First-principles data

Task: estimate the GGA-PBEsol result for Cr1 Mo1 N5 Nb3 (P3m1, trigonal) (P = 3 GPa).
Answer: lattice constant a 2.874 Å, lattice constant c 13.85 Å, density 8.324 g/cm³, mean distance to the nearest neighbour 2.148 Å, shortest distance from Cr to its first shell of neighbours 2.080 Å and longest distance from Cr to its first shell of neighbours 2.081 Å

Task: estimate the PET-MAD-S 1.6 (machine-learned potential) result for TaVO5 (P21/m) (+1.2% biaxial strain in the (001) plane).
Answer: volume 13.1 Å³/atom
In experiments on unstrained TaVO5 (Pnma), the volume is 16.19 Å³/atom (diffraction).

Q: What does GGA-PBEsol give for BaHF (barium hydride fluoride) (F-43m, cubic)?
A: The volume is 19.8 Å³/atom.

Task: estimate the rev-vdW-DF2 result for LuSBr (Pmmn).
Answer: calculated smallest direct gap 2.635 eV

Task: estimate the PET-OMat-S (machine-learned potential) result for InGaAs2 (R-3m) (+1.6% biaxial strain in the (0001) plane).
Answer: energy relative to the unstrained cell 2.494 meV/atom and mean in-plane stress, positive in tension 1.279 GPa

Task: estimate the PBE+U result for F6 Li1 Ni1 Sc1 (P321, trigonal).
Answer: volume 11.7 Å³/atom

Q: What does GGA-PBE give for Si4 Ti1 V1 Zr2 (Pmmm, orthorhombic)?
A: The longest distance from Ti to its first shell of neighbours is 2.933 Å.

Task: estimate the AM05 result for Cu2 Ga1 In1 O4 (C2/m, monoclinic) (P = 2.5 GPa) (remark: doubtful).
Answer: hole mass (harmonic mean over directions) 2.734 m_e

Task: estimate the rev-vdW-DF2 result for NiO (nickel(II) oxide) (P4/nmm, tetragonal).
Answer: volume 10.4 Å³/atom
As measured, NiO (Fm-3m) has a volume of 9.11 Å³/atom (diffraction).

Q: What does rev-vdW-DF2 give for h-boron nitride (+0.8% uniaxial deformation along [11-20])?
A: The volume is 9.0 Å³/atom.
As measured, unstrained BN (P63/mmc) has a volume of 9.04 Å³/atom (diffraction).

Task: estimate the GGA-PBEsol result for CuPt-ordered GaP0.5As0.5 (R3m, rhombohedral) (ε_biax = +0.75% in the (11-20) plane).
Answer: lowest optical phonon at the zone centre (negative if imaginary) 68.28 cm⁻¹

Q: What does TPSS give for Cs1 Cu1 O2 (Cmcm, orthorhombic) (ε_biax = +1.5% in the (001) plane) (remark: doubtful)?
A: The hole mass (harmonic mean over directions) is 2.328 m_e.

Task: estimate the GGA-PBE result for an isolated sheet of Nb1 Se1 Te1.
Answer: density of states within about 0.2 eV of the Fermi level 1.034 states/eV per atom and mean in-plane Young's modulus of the sheet 67.87 N/m

Q: What does r2SCANh give for Zn2AsI (P3m1)?
A: The calculated band gap is 1.26 eV.

Task: estimate the GGA-PBE result for Co1 Ir1 (P4/nmm, tetragonal) (P4/nmm ordering, 50% unlike pairs).
Answer: volume 12.7 Å³/atom

Task: estimate the AM05 result for Cd1 O6 Pt3 (Cmmm, orthorhombic) (in the unit cell of Pt3ZnO6) (remark: doubtful: the gap is so narrow that the bands may be inverted).
Answer: mean electron effective mass 1.48 m_e

Q: What does r2SCANh give for Ba2 O6 Ti1 Zr1 (P4/mmm, tetragonal) (P = 8 GPa)?
A: The calculated band gap is 3.67 eV.
In experiments on Ba2 O6 Ti1 Zr1 (alloy, Pm-3m) at ambient pressure, the band gap is 3.3 eV (diffuse reflectance).

Q: What does DFT-LDA give for Al7 Te10 (R32, rhombohedral)?
A: The hole mass (harmonic mean over directions) is 2.510 m_e.

Q: What does GGA-PBE give for Ga3 In3 O12 W1 (R3, rhombohedral)?
A: The lattice constant a is 9.471 Å, the lattice constant c is 8.666 Å, the density is 6.878 g/cm³, the mean distance to the nearest neighbour is 1.970 Å, the shortest distance from In to its first shell of neighbours is 2.119 Å and the longest distance from In to its first shell of neighbours is 2.587 Å.

Task: estimate the PET-OMat-S (machine-learned potential) result for Hf1 Ni1 O3 (R-3, rhombohedral).
Answer: shear modulus (Hill average) 75.33 GPa, Young's modulus (Hill average) 195.8 GPa, elastic constant C11 293.5 GPa, elastic constant C12 153.9 GPa, elastic constant C13 93.15 GPa and elastic constant C33 227.2 GPa

Q: What does r2SCAN+rVV10 give for open-framework silicon (Si24)?
A: The volume is 21.6 Å³/atom.
Experiment gives Si (Fd-3m) a volume of 20.02 Å³/atom (300 K, diffraction).

Task: estimate the MACE-MPA-0 (machine-learned potential) result for Ba2 Nb1 O6 Sb1 (Amm2, orthorhombic).
Answer: volume 16.0 Å³/atom

Q: What does GGA-PBEsol give for tetragonal BaO2 (I4/mmm) (-0.8% biaxial strain in the (100) plane)?
A: The lattice constant c is 6.698 Å, the density is 5.906 g/cm³, the mean distance to the nearest neighbour is 1.854 Å, the shortest distance from O to its first shell of neighbours is 1.476 Å, the longest distance from O to its first shell of neighbours is 1.476 Å and the strain normal to the (100) plane is 0.645 %.
As measured, unstrained BaO2 (C11, tetragonal, I4/mmm) has a = 3.816, c = 6.851 Å. As measured, unstrained BaO2 (tetragonal, I4/mmm) has a density of 5.43 g/cm³.

Task: estimate the DFT-LDA result for IrCoAl4 (P4/mmm).
Answer: calculated band gap 0.00 eV

Q: What does AM05 give for KScHf2O6 (Amm2) (at 5 GPa) (remark: doubtful)?
A: The mean electron effective mass is 2.45 m_e.

Task: estimate the r²SCAN result for ordered Mg0.25Zn0.75O (P3m1, trigonal).
Answer: hole mass (harmonic mean over directions) 0.912 m_e

Task: estimate the GGA-PBE result for Pt1 Si1 Zr1 (F-43m, cubic) (ε_biax = -1.5% in the (001) plane).
Answer: volume 18.9 Å³/atom
Measurements on unstrained Pt1 Si1 Zr1 (Pnma) find a volume of 16.17 Å³/atom (295 K, diffraction).

Task: estimate the HSE06@PBE result for As1 Mg1 Na1 (P4/nmm, tetragonal) (+0.75% uniaxial deformation along [001]).
Answer: calculated band gap 1.61 eV

Task: estimate the DFT-LDA result for BiGe2SbTe5 (P3m1).
Answer: hole mass (harmonic mean over directions) 0.107 m_e

Q: What does GGA-PBE give for Mg4PdZn (C2/m) (-0.5% uniaxial strain along [010])?
A: The volume is 18.6 Å³/atom.

Task: estimate the r²SCAN result for SnSi11 (P3m1).
Answer: formation energy 0.08 eV/atom

Q: What does r²SCAN give for Ca4As2Se (P-6m2)?
A: The hole mass (harmonic mean over directions) is 0.990 m_e.